Simulation summary

Al<sub>3</sub>GaP<sub>4</sub> (space group P-43m, cubic), uniaxial strain ε = -0.75% along [001]; GFN1-xTB (tight binding); average volume per atom 21.6 Å³/atom
Al<sub>2</sub>O<sub>3</sub> (space group R-3, rhombohedral), uniaxial strain ε = +1% along [0001]; PBEsol; average volume per atom 9.1 Å³/atom [observed: unstrained Al2O3 (R-3c): volume 8.49 Å³/atom (diffraction)]